Computed values

When 1T-titanium ditelluride (+0.5% [1-100] uniaxial strain) is calculated with rVV10, the volume is 28.0 Å³ per atom. Measurements on unstrained TiTe2 (P-3m1) find a volume of 26.76 Å³/atom (diffraction).

We ran HSE06 on La2CdCuSi2 (P-6m2) and found that its volume is 23.3 Å³ per atom.

When CaNi3ZnAl (P2/m) is calculated with HSE06, the volume is 15.0 Å³ per atom.

When lithium tantalate (C2/m) is calculated with r2SCAN+D3(BJ)-ATM, the volume is 11.8 Å³ per atom. In experiments on LiTaO3 (R3c), the volume is 10.57 Å³/atom (293 K, diffraction).

We ran HSE06 on BTO (R-3) and found that its volume is 14.3 Å³ per atom. When BaTiO3 (R3m) is measured, the volume is 12.84 Å³/atom (diffraction).

We ran PBEsol on Sc2SiGe (Pm) and found that its volume is 18.1 Å³ per atom.

We ran PBEsol on SrTi2Ir3 (P4/mmm) and found that its volume is 16.9 Å³ per atom.

We ran vdW-DF3-opt1 on lithium hexafluorotantalate (Fm-3m) and found that its volume is 14.9 Å³ per atom.

When TiAu4 (I4/m) (-1.5% [100] uniaxial strain) is calculated with EAM (force field), the volume is 17.4 Å³ per atom.

When Hf4Mo (I4/m) is calculated with PBEsol, the volume is 20.1 Å³ per atom.

When CdHg5S2Se4 (P1) ((001) in-plane biaxial strain of -0.5%) is calculated with r2SCAN, the volume is 28.1 Å³ per atom.

We ran HSE06 on Hf2TiN (P6_3/mmc) and found that its volume is 16.2 Å³ per atom.

When TiCoGe (P-62m) ((0001) in-plane biaxial strain of +2.4%) is calculated with PET-OMat-S (machine-learned potential), the volume is 14.0 Å³ per atom.

When ordered CdSe0.8Te0.2 (I4/m) is calculated with PBEsol, the volume is 23.2 Å³ per atom.

When Ag2HgGeSe2Te2 (Fmm2) (-3% uniaxial strain along [100]) is calculated with r2SCAN+D3(BJ)-ATM, the volume is 28.7 Å³ per atom.

When Mo2Sn3Sb (Fmm2) is calculated with PBEsol, the volume is 20.3 Å³ per atom.

We ran vdW-DF on tin(IV) sulfide (Pbcn) and found that its volume is 25.0 Å³ per atom.

We ran HSE06 on Al3GaTiO8 (Cm) and found that its volume is 10.4 Å³ per atom.

When Ruddlesden-Popper barium orthostannate (I4/mmm) (-1% [110] uniaxial strain) is calculated with PBEsol, the volume is 16.1 Å³ per atom. Measurements on unstrained Ba2SnO4 (I4/mmm) find a volume of 16.17 Å³/atom (diffraction).

When BaCuZnSn (R3m) is calculated with SevenNet-0 (machine-learned potential), the volume is 26.1 Å³ per atom.

We ran r2SCAN+D3(BJ) on ZrNb2Se4Te2 (P3m1) and found that its volume is 24.5 Å³ per atom.

We ran r2SCAN on AuAl (P2_13) and found that its volume is 16.5 Å³ per atom.

When Rb2MgThSe4 (P2/m) is calculated with r2SCAN, the volume is 30.8 Å³ per atom.

We ran PET-OMat-S (machine-learned potential) on GdGa3O6 (R3) (+1.2% uniaxial strain along [0001]) and found that its volume is 11.3 Å³ per atom.